Calculated properties

compound, space group, case, theory, remark, result, measured
wolframite-type nickel(II) molybdate, P2/c, "Fe substituting for Ni, 1 in 4", mTASK, not the ground state, net μ_spin per cell 10 μ_B; maximum spin magnetic moment on a single atom 4.091 μ_B, -
KAgO2, Cmcm, -, GGA-PBEsol, -, volume per atom 19 Å³ per atom, -
Zr5NiZn4, P4/mmm, -, HSE, doubtful: it includes the strain energy of another functional's geometry, formation energy -0.3 eV/atom, -
Ca2Ag2BiSb, Pmc2_1, -, GGA-PBEsol, -, mixing enthalpy with respect to Pnma CaAgSb and Pnma CaAgBi 2.165 meV/atom, -
CaMg5Ag2, Immm, -, PET-OMat-S (machine-learned potential), without LO-TO splitting, highest Γ-point phonon frequency 258 1/cm, -
CN, Pnnm, "Se substituting for N, 1 in 32", r²SCAN, -, substitutional energy 9.2 eV, -
TiMoC2, R-3m, -, r²SCAN, -, electronic density of states near the Fermi level (within about 0.4 eV) 0.332 states/eV per atom, -
Ir2Co5Ni3, Cm, -, GGA-PBEsol, -, electronic density of states near the Fermi level (within about 0.4 eV) 1.235 states/eV per atom; spin polarisation near the Fermi level -28.70 %; maximum spin magnetic moment on a single atom 1.741 μ_B, -
Bi4Sb2SeTe8, P3m1, "neutral Sb self-interstitial, 45-atom cell", OFR2, -, calculated widest band gap in the vicinity of the Fermi level 0.333 eV; calculated energy of the lowest unoccupied state relative to the highest occupied state 0.000 eV, -
PtAgCu2, P4/mmm, "(110) face, 3.9 Å film", HSE, doubtful, electronic density of states near the Fermi level (within about 0.2 eV) 0.281 states/eV per atom, -
LaYPdCu, F-43m, -, HSE, -, electronic density of states near the Fermi level (within about 0.2 eV) 0.619 states/eV per atom, -
TiCoSi, P-62m, "Fe substituting for Co, 1 in 9", r²SCAN, -, electronic density of states near the Fermi level (within about 0.4 eV) 0.613 states/eV per atom, -
elpasolite Rb2NaTiF6, -, "O substituting for F, 1 in 24", r²SCAN+D3(BJ), -, spin polarisation near the Fermi level 62.07 %; net μ_spin per cell 2.999 μ_B; maximum spin magnetic moment on a single atom 0.765 μ_B, -
ZrZn3, P6_3/mmc, "Nb substituting for Zr, 1 in 6", r²SCAN+SOC, -, substitutional energy 0.9 eV, -
CoNi2Ga6, P-3m1, "(10-10) face, 3.5 Å film", GGA-PBEsol, -, work function φ 4.2 eV, -
MnSn2O2Cl2, -, sheet, r²SCAN, -, maximum spin magnetic moment on a single atom 4.316 μ_B, -
Co7Ag5Cu2, P3m1, -, GGA-PBEsol, -, electronic density of states near the Fermi level (within about 0.4 eV) 0.755 states/eV per atom; spin polarisation near the Fermi level -56.46 %; maximum spin magnetic moment on a single atom 1.771 μ_B, -
ZnInSn, F-43m, -, MACE-MPA-0 (machine-learned potential), without LO-TO splitting, highest Γ-point phonon frequency 110 1/cm, -
L12 FePd3, -, "(311) face, 4.6 Å film", HSE, "doubtful: the cells may be in different spin or electronic states, so their differences needn't come from the stated change", magnetic moment per atom 1.2 Bohr magnetons per atom, -
Mg2NiAg, P4/mmm, "(110) face, 6.5 Å film", HSE, -, work function φ 3.9 eV, -
K2PdH3Br, Amm2, -, PET-OMat-S (machine-learned potential), -, volume per atom 20 Å³ per atom, -
Mg2ScPd2, P-3m1, "(11-20) face, 9.0 Å film", TM, doubtful: it includes the strain energy of another functional's geometry, surface energy per unit area 1.3 J/m2, -
Hf2PtGe2, C2/m, "(010) face, 8.1 Å film", GGA-PBEsol, -, electronic density of states near the Fermi level (within about 0.2 eV) 0.731 states/eV per atom, -
chalcopyrite magnesium silicon diphosphide, I-42d, "Nb substituting for Mg, 1 in 10", r²SCANh, "doubtful: the moment doesn't fit the electron count, so bands are partly filled on this k-mesh", calculated widest band gap in the vicinity of the Fermi level 0.828 eV; calculated energy of the lowest unoccupied state relative to the highest occupied state 0.000 eV; net μ_spin per cell 1.25 μ_B; maximum spin magnetic moment on a single atom 0.752 μ_B, "undoped MgSiP2 (chalcopyrite, I-42d): band gap = 2.34 eV (UV-vis-NIR transmittance)"
KLiPdCl6, P312, -, rSCAN, doubtful: it includes the strain energy of another functional's geometry, formation energy -1.3 eV/atom, -
MnAl, Pm-3m, "As substituting for Al, 1 in 16", PBEsol+DMFT, -, max. long-lived d moment (PM state) 2.477 μ_B; largest unscreened (instantaneous) d-shell local moment 2.919 μ_B, -
Ge3Si, P2_1/m, "Sb substituting for Ge (site 4 of 6), 1 in 24", HSE, -, calculated widest band gap in the vicinity of the Fermi level 0.643 eV; calculated energy of the lowest unoccupied state relative to the highest occupied state 0.000 eV, -
Pd6Au2Ag, C2/m, "(001) face, 7.9 Å film", r²SCAN, -, average distance from each atom to its closest neighbor 2.705 angstrom; slab thickness d between the centres of the outermost atoms 6.860 angstrom; shortest interatomic distance d_min 2.685 angstrom, -
dicobalt triselenide, -, "slab cut parallel to the (0001) plane, about 10 Å thick, with Cr for the outermost Co", HSE, -, magnetic moment per atom 0.3 Bohr magnetons per atom, -
CaNi2SiAs, I4mm, "neutral As-on-Ni antisite, 25-atom cell", r²SCAN, -, mean outward relaxation of the nearest neighbours around the defect 0.215 angstrom; maximum displacement of a host atom from its unrelaxed position 0.220 angstrom, -
Ti3Mo2Si3, Amm2, "neutral missing Ti atom (8-fold site), 32-atom cell, from the pure elements", HSE, doubtful: it includes the strain energy of another functional's geometry, energy of formation 2.8 eV, -
Th3N4, R-3m, "P substituting for N (3-fold site), 3.57% P", DSH, -, calculated widest band gap in the vicinity of the Fermi level 2.597 eV; calculated energy of the lowest unoccupied state relative to the highest occupied state 2.597 eV, undoped Th3N4 (R-3m): band gap = 1.7 eV